SrMn(PO4)2 (space group P-3) by r²SCAN+U => cell volume per atom 11.8 Å^3/atom
AgCNH2S2 (space group I-42d) by HSE => theoretical Eg^dir 3.04 eV, theoretical Eg (with SOC) 2.94 eV
CaLa2Cu4Si4 (space group Immm) by r²SCAN => 3d-projected local density of states at the Fermi level per eV per calcium atom 0.40, 5d-projected local density of states at the Fermi level per eV per lanthanum atom 0.62, 4f-projected local density of states at the Fermi level per eV per lanthanum atom 0.076, 3d-projected local density of states at the Fermi level per eV per copper atom 0.11, 3p-projected local density of states at the Fermi level per eV per silicon atom 0.40
Rb4Dy3NpS8 (space group R-3m) by r²SCAN+rVV10 => conduction-band effective mass 0.54 m₀
Zr2Pt2In (space group P4/mbm) by r²SCAN => K0 160 GPa
Sn2Mo15S19 (space group P63/m) by r²SCAN => net spin moment 0.05 μ_B/atom
YbPdTl (space group P-62m) by r²SCAN => cell volume per atom 22.4 Å^3/atom; vs experiment: volume = 22.35 Å³/atom (diffraction)
YbOsB4 (space group Pbam) by r²SCAN => theoretical E_gap 0.00 eV